First-principles data

With r2SCAN, we obtain for Rh₂VSn (I4/mmm) a cell volume per atom of 15.2 Å³ per atom. Measurements on it find a volume of 15.04 Å³/atom (diffraction).
With r²SCAN+U, we obtain for SmMn₂O₅ (Pbam) a cell volume per atom of 11.3 Å³ per atom.
With r2SCAN, we obtain for SrPr₇Nb₈O₃₂ (C2) a cell volume per atom of 13.7 Å³ per atom.
With r2SCAN, we obtain for La₂O₂(CO₃) (Ama2) a cell volume per atom of 14.4 Å³ per atom.
Calculations on Y4AsS3 (I4/mmm) with r2SCAN yield a cell volume per atom of 22.0 Å³ per atom.
Calculations on Sr₇Hf(BO₃)₆ (R3̄) with HSE06 yield a cell volume per atom of 13.5 Å³ per atom.
With r2SCAN, we obtain for MnZr24W7N48 (Cm) a cell volume per atom of 12.4 Å³ per atom.
Calculations on Ag7AuTa4Nb4O24 (I4mm) with HSE06 yield a cell volume per atom of 12.5 Å³ per atom.